Computed values

tetragonal zircon BiVO4 (I41/amd), +2.25% biaxial strain in the (001) plane, other dimensions held
functional: mBJ
theoretical E_g: 3.42 eV

CsNaSe (P-6m2), on the lattice of CsNaS
functional: SCAN
theoretical E_g: 2.33 eV

Ge5SSe2Te2 (R3m)
functional: B3PW91
theoretical E_g: 0.90 eV

TaPd2Al (Cmmm)
functional: r²SCAN
theoretical E_g: 0.00 eV

LaCoGa5 (P4/mmm)
functional: HSE
theoretical E_g: 0.00 eV

PbCd4Se5 (Imm2)
functional: HSE
theoretical E_g: 1.96 eV

Ba2CaWO6 (barium calcium tungstate) (I4/m)
functional: RS-DDH
theoretical E_g: 4.82 eV
experimental value: optical gap 3.6 eV (at room temperature, from the onset of optical absorption)

MgZn3O4 (Pm)
functional: HSE
theoretical E_g: 3.04 eV
experimental value: Mg0.25Zn0.75O (alloy, wurtzite, P63mc): band gap 3.8 eV (film, 300 K, optical absorption)

Cd4SnS5 (I4/mmm)
functional: GGA-PBEsol
theoretical E_g: 0.00 eV

cubic dicalcium stannide, +2% [001] uniaxial strain, lateral dimensions fixed
functional: r2SCAN+D3(BJ)
theoretical E_g: 0.84 eV
experimental value: unstrained Ca2Sn (Pnma): band gap 0.9 eV (298 K)

La3Bi6SbAs2 (C2/m)
functional: DFT-LDA
theoretical E_g: 0.00 eV

LaCo2PbSi (I4mm)
functional: DFT-LDA
theoretical E_g: 0.00 eV